* perovskite LaZrO₂N: DFT (r2SCAN) gap slope with pressure -7.9 meV/GPa, calculated gap slope with log volume 1.42 eV, calculated least direct gap slope with log volume 1.24 eV, hydrostatic bulk modulus 180 GPa
* Rb₃Al₂(PO₄)₃ [Cmc2₁]: DFT (r2SCAN) gap slope with pressure 106 meV/GPa, calculated gap slope with log volume -3.30 eV, calculated least direct gap slope with log volume -3.31 eV, hydrostatic bulk modulus 31.0 GPa
* BiGaSeO₆ [P-31c]: DFT (r2SCAN) gap slope with pressure 12.2 meV/GPa, calculated gap slope with log volume -1.89 eV, calculated least direct gap slope with log volume -0.54 eV, hydrostatic bulk modulus 155 GPa
* Ba₄InIrO₈ [Cmmm]: DFT (r2SCAN) gap slope with pressure -16.6 meV/GPa, calculated gap slope with log volume 1.73 eV, calculated least direct gap slope with log volume 2.07 eV, log moment slope with log volume 0.12, hydrostatic bulk modulus 104 GPa
* CaRhTeO₆ [P-31c]: DFT (r2SCAN) gap slope with pressure -12.3 meV/GPa, calculated gap slope with log volume 1.23 eV, calculated least direct gap slope with log volume 1.13 eV, log moment slope with log volume 0.08, hydrostatic bulk modulus 100 GPa
* spinel cadmium aluminum sulfide: DFT (r2SCAN) gap slope with pressure 4.4 meV/GPa, calculated gap slope with log volume -0.39 eV, calculated least direct gap slope with log volume -0.32 eV, hydrostatic bulk modulus 88.5 GPa [measured: CdAl2S4 (I-4): bulk modulus = 41.2 GPa (powder, 300 K, synchrotron X-ray diffraction in a diamond anvil cell)]
* Ba₂Zn(BO₃)₂ [R-3m]: DFT (r2SCAN) gap slope with pressure 52.5 meV/GPa, calculated gap slope with log volume -4.84 eV, calculated least direct gap slope with log volume -4.84 eV, hydrostatic bulk modulus 92.1 GPa
* K₃ScV₂O₈ [P-3m1]: DFT (r2SCAN) gap slope with pressure 7.6 meV/GPa, calculated gap slope with log volume -0.42 eV, calculated least direct gap slope with log volume -0.33 eV, hydrostatic bulk modulus 54.8 GPa
* Ba₃SrMg₄F₁₆ [Cm]: DFT (r2SCAN) gap slope with pressure 115 meV/GPa, calculated gap slope with log volume -7.06 eV, hydrostatic bulk modulus 61.5 GPa
* Ca₃Al₂Ge₃O₁₂ garnet: DFT (r2SCAN) gap slope with pressure 46.7 meV/GPa, calculated gap slope with log volume -7.23 eV, calculated least direct gap slope with log volume -7.23 eV, hydrostatic bulk modulus 155 GPa
* BaLa2S4 [Pnma]: r²SCAN+rVV10 gap slope with pressure -39.7 meV/GPa, calculated gap slope with log volume 2.13 eV, calculated least direct gap slope with log volume 2.13 eV, hydrostatic bulk modulus 53.6 GPa
* Cu₂HgGeSe₂S₂ [Fmm2]: DFT (r2SCAN) gap slope with pressure 25.2 meV/GPa, calculated gap slope with log volume -1.73 eV, calculated least direct gap slope with log volume -1.87 eV, hydrostatic bulk modulus 68.8 GPa
* BaTiOF₄ [Pbcm]: DFT (r2SCAN) gap slope with pressure 19.9 meV/GPa, calculated gap slope with log volume -1.13 eV, calculated least direct gap slope with log volume -1.13 eV, hydrostatic bulk modulus 56.8 GPa
* Nd2NCl3 [Pbcn]: DFT (r2SCAN) (remark: 4f levels left out) gap slope with pressure 9.9 meV/GPa, calculated gap slope with log volume -0.54 eV, calculated least direct gap slope with log volume -0.51 eV, hydrostatic bulk modulus 54.8 GPa
* Rb₂CrCl₅·H₂O [Pnma]: r²SCAN+U gap slope with pressure -117 meV/GPa, calculated gap slope with log volume 1.45 eV, calculated least direct gap slope with log volume 0.96 eV, log moment slope with log volume 0.04, hydrostatic bulk modulus 12.4 GPa
* C₇H₇N₂NdO₈ [P-1]: r²SCAN+rVV10 (remark: 4f levels left out) gap slope with pressure 27.1 meV/GPa, calculated gap slope with log volume -0.72 eV, calculated least direct gap slope with log volume -0.74 eV, hydrostatic bulk modulus 26.7 GPa